When Be1 Se1 (P4_2/mnm) is calculated with SCAN, the volume is 18.0 Å³ per atom.
When Mg2Si (Fm-3m) is calculated with DFT-r2SCAN, the volume is 21.1 Å³ per atom. When Mg2Si (Fm-3m) is measured, the volume is 21.34 Å³/atom (diffraction).
We ran PET-OMAD-S (machine-learned potential) on Mg1 Se5 Sr4 (R-3m) and found that its volume is 27.7 Å³ per atom.
When Bi1 Li1 O6 Ti2 (P4mm) is calculated with DFT-r2SCAN, the volume is 12.7 Å³ per atom.
We ran HSE06+D3(BJ) on Ga1 In3 Se2 Te2 (R3m) and found that its volume is 29.6 Å³ per atom.
When Ag1 Ga2 Ge1 (P4/mmm) is calculated with DFT-PBEsol, the volume is 17.6 Å³ per atom.
When TaV2 Laves phase (Fd-3m) (-1.6% biaxial strain in the (111) plane) is calculated with DFT-r2SCAN, the volume is 14.8 Å³ per atom. Measurements on unstrained TaV2 (Fd-3m) find a volume of 15.29 Å³/atom (diffraction).
We ran PET-MAD-S 1.6 (machine-learned potential) on half-Heusler TaIrGe (-2% biaxial strain in the (110) plane) and found that its volume is 17.6 Å³ per atom.